First-principles data

Crystal & Space group & Case & Functional & Remark & Result & experimental value \\
\hline
Cs3KRb2Se6 & Imm2 & on the lattice of Cs3KRb2S6 & B1WC & - & calculated minimum direct energy gap 2.647 eV & - \\
tetragonal CaNiSn & P4/nmm, #129 & [001] axis strained by +2%, remaining dimensions unchanged & r2SCAN & - & mean nearest-neighbour (NN) spacing 2.753 Å; shortest Ca–neighbor distance in the first coordination shell 3.091 Å; first-shell Ca bond distance (max.) 3.479 Å & - \\
monoclinic Cu$_2$As$_2$SeS & Pc, #7 & - & LDA & - & DOS within ~0.4 eV of E$_F$ 0.428 states/eV per atom & - \\
monoclinic Ge$_2$MnSe$_4$ & C2/m, #12 & parallel magnetic moments & rev-vdW-DF2 & - & maximum spin magnetic moment on a single atom 2.781 μ_B; DOS within ~0.4 eV of E$_F$ 0.451 states/eV per atom; spin polarization around the Fermi energy -20.94 % & - \\
ilmenite-type silver antimonate & - & - & r2SCAN & - & volume per atom 13.8 Å3/atom & AgSbO3 (Fd-3m): volume 13.44 Å³/atom (298 K, diffraction) \\
tetragonal MgZnGeSiAs$_4$ & I$\bar{4}$, #82 & [110] axis strained by +2.4%, remaining dimensions unchanged & r2SCAN & - & calculated VBM–CBM gap 1.16 eV & - \\
Hf3Mo2C2N3 & R3m & at 2.5 GPa & HSE06 & - & volume per atom 11.3 Å3/atom & - \\
In6N3As2Sb & Cm & - & PET-MAD-S 1.6 (machine-learned potential) & without LO-TO splitting & maximum zone-center phonon frequency (no LO-TO splitting) 533 cm-1 & - \\
tetragonal NbAu & P4/mmm, #123 & - & HSE06 & - & formation energy from the elements -0.10 eV/atom & - \\
cubic calcium pyrotantalate (Ca$_2$Ta$_2$O$_7$) & Fd$\bar{3}$m, #227 & - & HSEsol & - & calculated VBM–CBM gap 3.71 eV & - \\
monoclinic Mg$_2$CdZnS$_4$ & Cm, #8 & under 1.5 GPa pressure & r2SCAN & - & volume per atom 21.9 Å3/atom & - \\
monoclinic As$_4$Se$_2$S$_3$ & C2/c, #15 & [100] axis strained by -3.6%, remaining dimensions unchanged & MGGAC & - & effective mass of electrons 0.58 m₀ & - \\